First-principles data

Compound, Symmetry, System, experimental value, Functional, Remark, Result
Zn4SnS3Se2, No. 44, -, -, r2SCAN+SOC, -, theoretical direct band gap 1.399 eV
TiCu2 intermetallic, No. 63, -, -, r2SCAN+rVV10, -, theoretical bandgap energy 0.0 eV
ScPd2Ni intermetallic, No. 123, alternating spin-up and spin-down (110) planes, -, BEEF-vdW, -, net spin moment 0.0 μ_B/atom
iron gallium carbide (Fe2GaC), No. 187, under biaxial strain of -2% in the (10-10) plane, -, HSE, -, theoretical bandgap energy 0.0 eV
zinc-blende GaN, No. 216, -, GaN (P63mc): hole mass 0.6 m_e (density-of-states), mTASK, -, reciprocal of the direction-averaged inverse hole effective mass 0.372 m₀
UCoGa5 intermetallic, No. 123, "ε_[001] = +3%, uniaxial", unstrained UCoGa5 (P4/mmm): volume 17.21 Å³/atom (diffraction), PET-OMat-S (machine-learned potential), -, V/N 18 Å3/atom
barium aluminum niobium oxide (BaAl2NbO6), No. 121, at 4 gigapascals, -, r²SCAN, -, ΔV/V_0 -1.971 %
Mn2CrB6, P6/mmm, -, -, RPA@PBEsol, doubtful: it includes the strain energy of another functional's geometry, E_f -0.3 eV per atom
FeCu7 intermetallic, No. 139, -, -, HSE, -, E_f 0.0 eV per atom
zirconium palladium nickel arsenide (Zr3PdNi3As4), No. 6, -, -, GGA-PBEsol, -, density of states within about 0.4 eV of the Fermi energy 0.390 states/eV per atom
potassium magnesium fluoride (K3Mg2F7), No. 139, -, -, G0W0+BSE, -, imaginary refractive index (193 nm) 0.000
BiAs5Se6Te3, No. 156, -, -, HSE06+D3, -, theoretical direct band gap 0.653 eV
parawollastonite-type CdSiO3, -, "ε_[010] = -2%, uniaxial", "unstrained CdSiO3 (P21/c): volume 12.62 Å³/atom (293 K, diffraction)", r²SCAN, -, V/N 13 Å3/atom
IrCo2Cu2Al intermetallic, No. 44, at 6 gigapascals, -, HSE, -, density of states within about 0.2 eV of the Fermi energy 0.260 states/eV per atom; near-E_F spin polarization -7.07 %; largest atomic spin magnetic moment 2.182 μ_B
hafnium molybdenum silicide (HfMoSi), No. 189, -, -, optPBE-vdW, -, E_f -0.6 eV per atom
CaPb2B6O12, No. 148, -, -, r2SCAN+rVV10, -, V/N 12 Å3/atom
WIrCu, I4mm, -, -, r²SCAN, -, V/N 14 Å3/atom
Sc4CSeS2, No. 2, -, -, r²SCAN, -, density of states within about 0.4 eV of the Fermi energy 0.321 states/eV per atom
Fe9CoPt2 intermetallic, No. 12, under biaxial strain of +3% in the (001) plane, -, GGA-PBEsol, -, longest Fe bond length in the first coordination shell 3.078 angstrom; out-of-plane strain ε_⊥ for the (001) orientation -2.338 %
CsCl-type AuTi, -, -, -, r2SCAN+rVV10, doubtful, net spin moment 0.6 μ_B/atom
Na2MgI4, Cmmm, -, -, HSE, -, E_f -1.4 eV per atom
Na2GeI4, I4/mmm, -, -, PET-OMAD-S (machine-learned potential), -, E_f -0.9 eV per atom
barium strontium cobalt oxide (Ba3SrCo2O9), No. 164, -, -, GGA-PBEsol, -, V/N 14 Å3/atom
MnK2Cl4Br2, No. 139, "under uniaxial strain of +2.4% in the [001] direction, other dimensions fixed", -, r²SCAN, -, net spin moment 0.3 μ_B/atom
copper zinc arsenide (CuZnAs), No. 186, under biaxial strain of -3% in the (11-20) plane, -, r²SCAN, -, V/N 17 Å3/atom
cesium gold hydride (Cs4AuH3), No. 25, -, -, HSE, -, theoretical bandgap energy 2.5 eV
Ni3In2Bi intermetallic, No. 194, -, -, OFR2, -, density of states within about 0.4 eV of the Fermi energy 0.540 states/eV per atom
rock-salt HgO, -, starting from the I4/mmm structure, HgO (Pnma): formation enthalpy -90.79 kJ/mol (298 K), r²SCAN, -, E_f -0.2 eV per atom
rubidium manganese hydride (Rb3MnH6), No. 225, -, -, BLYP, -, theoretical bandgap energy 0.0 eV
sodium copper nitride (Na5CuN2), No. 139, at 6 gigapascals, -, GGA-PBEsol, -, density of states within about 0.2 eV of the Fermi energy 0.356 states/eV per atom
ordered Ge0.25Si0.75O2, No. 10, in the unit cell of SnSi3O8, -, LDA, -, theoretical direct band gap 2.932 eV
PtCoO2, R-3m, -1% uniaxial strain along [1-100], -, r²SCAN, -, density of states within about 0.2 eV of the Fermi energy 0.120 states/eV per atom; strain energy 0.951 meV/atom; uniaxial normal stress (compression negative) -3.028 GPa